Simulation summary

## B2 WMo
EAM (force field) results
volume per atom: 15.9 A^3/atom

## Ba<sub>3</sub>Sc<sub>2</sub>Cu<sub>2</sub>O<sub>5</sub>S<sub>2</sub> in No. 139, (110) in-plane biaxial strain of -1%
MACE-MPA-0 (machine-learned potential) results
volume per atom: 16.8 A^3/atom

## gold indium antimonide (Au<sub>3</sub>InSb<sub>2</sub>) in No. 63, uniaxially strained by +1% along [100]
GGA-PBEsol results
volume per atom: 22.8 A^3/atom

## epsilon-Ti<sub>2</sub>N, uniaxially strained by -1.5% along [001]
r²SCAN results
volume per atom: 12.2 A^3/atom
measured: unstrained Ti2N (P42/mnm): volume 12.37 Å³/atom (diffraction)

## VGe2 in P6222, +2% biaxial strain in the (0001) plane
GGA-PBEsol results
volume per atom: 14.7 A^3/atom

## MnFe4Co2Pd in I4/mmm
MACE-MPA-0 (machine-learned potential) results
volume per atom: 12.3 A^3/atom

## C<sub>9</sub>H<sub>8</sub>BrNO<sub>2</sub> in No. 2, pressure: 2 GPa
r2SCAN+D4 results
volume per atom: 9.2 A^3/atom
measured: C9H8BrNO2 (P-1) at ambient pressure: volume 11.08 Å³/atom (296 K, diffraction)

## Ti<sub>2</sub>ZrTaW<sub>4</sub>Si<sub>4</sub> in No. 38
r²SCAN results
volume per atom: 15.2 A^3/atom